DFT results

GGA-PBEsol run on rhombohedral SrBaPCl (R3m, no. 160) finished: computed smallest direct gap = 1.234 eV
GGA-PBEsol run on monoclinic HgCdMg2Te4 (Pm, no. 6) finished: computed smallest direct gap = 0.733 eV
LDA run on hexagonal BeKAs (P-6m2, no. 187), lattice fixed to that of KBeP finished: computed smallest direct gap = 0.935 eV
HSE06+D3 run on LaH2I (P-3m1), +3.6% shear strain between [11-20] and [0001] finished: computed smallest direct gap = 3.501 eV, energy relative to the unstrained cell = 0.342 meV/atom, shear stress = 0.154 GPa
GW (G0W0@PBEsol) run on orthorhombic AlAgO2 (Pna2_1, no. 33), +4.5% strain along [001], no Poisson relaxation finished: computed smallest direct gap = 2.358 eV
SG4 run on trigonal Pt3HfS8 (P-3m1, no. 164), biaxially strained by +1.5% in the (0001) plane finished: computed smallest direct gap = 0.934 eV
DD-RSH-CAM run on tetragonal V2ScLuO8 (I-4, no. 82) finished: computed smallest direct gap = 5.069 eV
GGA-PBEsol run on orthorhombic BaSi2 (Pnma, no. 62), +1.5% strain along [001], no Poisson relaxation finished: computed smallest direct gap = 0.783 eV; vs lab value: BaSi2 (Pnma): smallest direct gap 1.39 eV (film, 500 nm, 295 K, direct absorption edge from photocurrent spectrum)
HSE run on cubic MoMgSrBaO6 (F-43m, no. 216), under 15 GPa finished: computed smallest direct gap = 3.629 eV
CAM-B3LYP+SOC run on rhombohedral AlSc2Y2N5 (R3m, no. 160) finished: computed smallest direct gap = 4.987 eV, shear modulus (Hill average) = 122.0 GPa, Young's modulus (Hill average) = 305.4 GPa, elastic constant C11 = 376.9 GPa, elastic constant C12 = 140.9 GPa, elastic constant C13 = 90.39 GPa
evGW@r2SCAN run on 4H-ZnS (P6_3mc, no. 186), under 2.5 GPa finished: computed smallest direct gap = 4.202 eV; vs lab value: ZnS (4H, P63mc) at ambient pressure: band gap 3.85 eV
HSE run on NaBiTe2 (R3m) finished: computed smallest direct gap = 1.877 eV
GW (G0W0@r2SCAN) run on tetragonal MgTe (P4_2/mnm, no. 136), under 4 GPa (remark: doubtful: the result may have an error that comes from the set-up or the analysis) finished: computed smallest direct gap = 1.564 eV; vs lab value: MgTe (F-43m) at ambient pressure: band gap 3.5 eV (quoted in the Experimental column of Table 1)
HSE run on orthorhombic TiCaO3 (Imma, no. 74), lattice fixed to that of CaSnO3 finished: computed smallest direct gap = 3.461 eV; vs lab value: unstrained TiCaO3 (orthorhombic perovskite, Pnma): smallest direct gap 3.5 eV (Gamma-Gamma, approximate)
r2SCAN+rVV10 run on rhombohedral AsAt3 (R-3, no. 148), under 3 GPa finished: computed smallest direct gap = 1.509 eV
r2SCAN0 run on trigonal BiMgRbBr6 (P312, no. 149) finished: computed smallest direct gap = 5.419 eV